First-principles data

Task: estimate the HSE06 hybrid DFT result for the monoclinic CdCu2GeSeTe3 (010) surface [Cm, #8] (12.8 Å thick).
Answer: ionization potential (IP) 5.50 eV

Q: What does r2SCAN meta-GGA give for the Ge_Si defect in cubic Ra2Si [Fm-3m, #225] (substitution level 1/8)?
A: The energy of substitution is -0.57 eV.

Q: What does PET-MAD-S 1.6 (machine-learned potential) give for the (100) surface of Ba3Ge4 [Immm] (6.4 Å film)?
A: The E_surf is 0.56 J/m².

Task: estimate the GGA-PBEsol result for AuSn2Sb [R-3m].
Answer: density of states within about 0.2 eV of the Fermi energy 0.435 states/eV per atom, average v_F 9.722 10⁵ m/s, polycrystalline shear modulus in the Voigt-Reuss-Hill approximation 22.17 GPa, Young's modulus (Voigt–Reuss–Hill average) 60.21 GPa, elastic stiffness c11 100.0 GPa and elastic stiffness c12 49.30 GPa

Task: estimate the GGA-PBEsol result for Zr2Pt2AlBi [I-42d].
Answer: m_e* 0.74 m₀

Task: estimate the HISS result for the tetragonal Cu4AgCo (110) surface [P4mm, #99] (5.5 Å thick).
Answer: density of states within about 0.2 eV of the Fermi energy 0.227 states/eV per atom and maximum site-projected spin moment 2.332 Bohr magnetons

Task: estimate the r2SCAN meta-GGA result for the Li_i⁰ defect in monoclinic Al6PAs3Sb2 [Pm, #6] (cell size N_atoms = 24).
Answer: largest atomic shift in the host crystal 0.132 Å

Task: estimate the GGA-PBEsol result for SrPbSn2O6 [I-42m].
Answer: calculated band gap 1.53 eV

Task: estimate the HSE06 hybrid DFT result for the triclinic Nb2Cu3O8 (001) surface [P-1, #2] (11.5 Å thick) (remark: not the ground state).
Answer: ionization potential (IP) 8.67 eV

Q: What does r2SCAN meta-GGA give for the Al_Ga⁰ defect in tetragonal AlGaPSb [P-4m2, #115] (cell size N_atoms = 32)?
A: The mean radial shift ⟨Δr⟩ of the defect's first neighbours (negative if inward) is 0.002 Å and the largest atomic shift in the host crystal is 0.011 Å.

Q: What does r2SCAN meta-GGA give for the monoclinic Cr2CoSe4 (001) surface [C2/m, #12] (16.3 Å thick)?
A: The density of states within about 0.2 eV of the Fermi energy is 0.439 states/eV per atom, the spin polarisation in the vicinity of the Fermi level is 56.17 % and the maximum site-projected spin moment is 3.179 Bohr magnetons.

Task: estimate the HISS result for the hexagonal MnSe (11-20) surface [P6_3/mmc, #194] (7.5 Å thick) (remark: not the ground state).
Answer: maximum site-projected spin moment 4.458 Bohr magnetons

Q: What does HSE06 hybrid DFT give for the Pb_Al defect (11-fold site) in tetragonal Al5PtMg [P4/mmm, #123] (substitution level 1/20) (remark: doubtful: it includes the strain energy of another functional's geometry)?
A: The energy of substitution is 1.34 eV.

Q: What does DFT-LDA give for the Ag_Ga defect in zinc blende GaP [F-43m, #216] (substitution level 1/27) (remark: doubtful: the moment doesn't fit the electron count, so bands are partly filled on this k-mesh)?
A: The cell spin magnetic moment is 0.742 Bohr magnetons and the maximum site-projected spin moment is 0.085 Bohr magnetons.

Q: What does GGA-PBEsol give for a (11-20) film of SrCaRhGa (about 11 Å thick (on the ordered crystal's own axes), with Sn for the outermost Ga)?
A: The calculated band gap is 0.00 eV.

Q: What does HSE06 hybrid DFT give for a neutral Sc vacancy in LaScAl2 [Fm-3m] (32-atom cell)?
A: The density of states within about 0.4 eV of the Fermi energy is 0.370 states/eV per atom.

Q: What does GGA-PBEsol give for the tetragonal Co2BaGe2 (100) surface [I4/mmm, #139] (9.9 Å thick)?
A: The work function Φ is 3.79 eV.

Q: What does GGA-PBEsol give for monoclinic CuSeO4 [C2/c, #15] (remark: doubtful)?
A: The calculated width of the largest electronic gap close to E_F is 1.010 eV.

Q: What does GGA-PBEsol give for a neutral H interstitial in LaPbSbO6 [P312] (27-atom cell)?
A: The cell spin magnetic moment is 0.926 Bohr magnetons and the maximum site-projected spin moment is 0.172 Bohr magnetons.

Task: estimate the GGA-PBEsol result for tetragonal Fe2WV [P4/mmm, #123].
Answer: elastic stiffness c13 191.8 GPa, elastic stiffness c33 473.2 GPa, elastic stiffness c44 123.3 GPa, Hill-averaged Poisson ratio 0.311, v_L (polycrystal) 6.205 km s⁻¹ and transverse acoustic velocity v_T in polycrystalline form 3.252 km s⁻¹

Task: estimate the r2SCAN meta-GGA result for the v_Nb⁰ defect in tetragonal W3Nb [P4_2/mmc, #131] (cell size N_atoms = 32).
Answer: density of states within about 0.4 eV of the Fermi energy 0.625 states/eV per atom

Q: What does MACE-MPA-0 (machine-learned potential) give for the v_Ge⁰ defect (site 2 of 4) in trigonal Sn7Ge4Si [P3m1, #156] (36-atom cell, chemical potentials of the pure elements)?
A: The energy of formation is 1.05 eV.

Q: What does HSE06 hybrid DFT give for Rb2UO4 [I4/mmm]?
A: The V/N is 19.0 Å^3/atom.

Q: What does r2SCAN meta-GGA give for the cubic GaCoFeTi (110) surface [F-43m, #216] (6.1 Å thick) (remark: doubtful)?
A: The work function Φ is 4.58 eV.

Q: What does GGA-PBEsol give for tetragonal Fe4Ge [I4/m, #87]?
A: The magnetic moment is 1.63 μB per atom.

Task: estimate the r2SCAN meta-GGA result for tetragonal GeSe2 [I-42d, #122].
Answer: a 5.950 Å and c 9.540 Å
When it is measured, a = 5.731, c = 9.691 Å (powder X-ray diffraction).

Task: estimate the r2SCAN+rVV10+SOC result for a neutral S vacancy (site 2 of 2) in Pb8S4Se3Te [P-1] (32-atom cell, from the pure elements) (remark: doubtful: it includes the strain energy of another functional's geometry).
Answer: energy of formation 2.34 eV

Task: estimate the PET-MAD-S 1.6 (machine-learned potential) result for the rhombohedral AlB3As4 (11-20) surface [R3m, #160] (5.2 Å thick).
Answer: E_surf 1.03 J/m²

Q: What does r2SCAN meta-GGA give for the monoclinic IrCaO4 (010) surface [P2_1/c, #14] (7.7 Å thick) (remark: doubtful)?
A: The density of states within about 0.2 eV of the Fermi energy is 0.198 states/eV per atom and the spin polarisation in the vicinity of the Fermi level is 60.00 %.

Task: estimate the r2SCAN+rVV10+SOC result for the Hg_Al defect in orthorhombic AlCu3Ni4 [Pmm2, #25] (substitution level 1/4) (remark: doubtful: it includes the strain energy of another functional's geometry).
Answer: energy of substitution 2.12 eV

Task: estimate the r2SCAN meta-GGA result for rhombohedral Cu3AgNi [R3m, #160].
Answer: V/N 12.5 Å^3/atom

Q: What does HSE06 hybrid DFT give for the trigonal GaIn2PSb2 (11-20) surface [P3m1, #156] (6.5 Å thick)?
A: The calculated smallest direct gap is 1.073 eV.